Q: What does DFT (PBEsol) give for WIr3O8 (space group No. 12) (-0.75% biaxial strain parallel to (100))?
A: The unit-cell edge length a is 9.248 Å, the lattice constant b is 6.224 Å, the unit cell dimension c is 4.484 Å, the volumetric mass density is 11.43 g/cm³, the mean nearest-neighbour (NN) spacing is 1.959 Å and the shortest O–neighbor distance in the first coordination shell is 1.947 Å.

Q: What does DFT (PBEsol) give for GeSiO4 (space group No. 216) (remark: doubtful)?
A: The unit-cell edge length a is 7.741 Å.

Q: What does rev-vdW-DF2 give for MnBi2Te4 (space group No. 166) (+3% biaxial strain parallel to (0001))?
A: The unit-cell edge length a is 4.448 Å, the unit cell dimension c is 39.66 Å, the volumetric mass density is 7.210 g/cm³, the mean nearest-neighbour (NN) spacing is 3.027 Å, the shortest Bi–neighbor distance in the first coordination shell is 3.081 Å and the distance from Bi to its farthest first-shell neighbor is 3.317 Å.
When unstrained MnBi2Te4 (R-3m) is measured, a = 4.334, c = 40.91 Å (diffraction).

Task: estimate the DFT (PBEsol) result for Ag2CoAl (space group No. 123).
Answer: unit-cell edge length a 3.770 Å, unit cell dimension c 4.007 Å, volumetric mass density 8.794 g/cm³, mean nearest-neighbour (NN) spacing 2.666 Å, shortest Al–neighbor distance in the first coordination shell 2.666 Å and distance from Al to its farthest first-shell neighbor 2.751 Å